Computed values

When rhombohedral Zn17Lu2 in R-3m, rhombohedral is calculated with AM05, the atomic volume is 14.4 Å^3/atom. In experiments on it, the volume is 15.85 Å³/atom (diffraction).
When trigonal Ge5Si7 in P3m1, trigonal is calculated with MACE-MPA-0 (machine-learned potential), the formation enthalpy is 0.01 eV per atom.
When Fe substituting for Co (site 1 of 4) in Ba3SrCo4O12 in Pm (25% Fe) is calculated with LDA, the DOS within ~0.4 eV of EF is 0.398 states/eV per atom, the spin polarization ratio near the Fermi energy is -53.80 %, the M_tot per cell is 5.055 μB and the largest atomic spin magnetic moment is 1.882 μB.
When Si3GeSn2 in P3m1 is calculated with revTPSS, the DOS within ~0.4 eV of EF is 0.050 states/eV per atom.
We ran WC on Al_Ge (next to 1 Ge and 3 Sn) in trigonal ordered Ge0.75Sn0.25 in P3m1, trigonal (1-in-27 replacement) and found that its DOS within ~0.4 eV of EF is 0.128 states/eV per atom.
We ran MACE-MPA-0 (machine-learned potential) on trigonal NiFeMn in P3m1, trigonal and found that its second-order elastic constant C44 is 70.95 GPa, its Poisson's ratio νH in the Hill approximation is 0.259, its longitudinal acoustic velocity (polycrystalline average) is 5.197 km s⁻¹, its speed of sound (shear waves, polycrystal) is 2.965 km s⁻¹ and its Debye temperature (elastic) is 439.4 K.
When orthorhombic TaCrO4 in Pmn2_1, orthorhombic is calculated with HSE, the largest atomic spin magnetic moment is 2.373 μB.
We ran GGA-PBEsol on V_Sn⁰ (site 1 of 3) in trigonal ordered Sn0.5Ge0.5 in P3m1, trigonal (periodic cell with 24 atoms) and found that its average displacement of first-nearest-neighbor atoms away from the defect site is -0.260 Å and its maximum atomic displacement in the host lattice is 0.540 Å.
When monoclinic ordered Ge0.25Si0.75 in P2/m, monoclinic is calculated with HSE06@PBE, the calculated lowest direct band-gap energy E_dir is 0.978 eV.
When the (110) surface plane of orthorhombic NiPt2Co in Pmmm, orthorhombic (8.6 Å slab) is calculated with GGA-PBE, the net magnetic moment μ is 0.84 μB/atom.
When Ga_In⁰ (site 2 of 2) in rhombohedral GaAlIn2O6 in R3, rhombohedral (periodic cell with 40 atoms) is calculated with GGA-PBEsol, the average displacement of first-nearest-neighbor atoms away from the defect site is -0.112 Å and the maximum atomic displacement in the host lattice is 0.163 Å.
When SnSb2S2Te2 in R3m is calculated with r²SCAN (remark: doubtful: it includes the strain energy of another functional's geometry), the formation enthalpy is -0.20 eV per atom.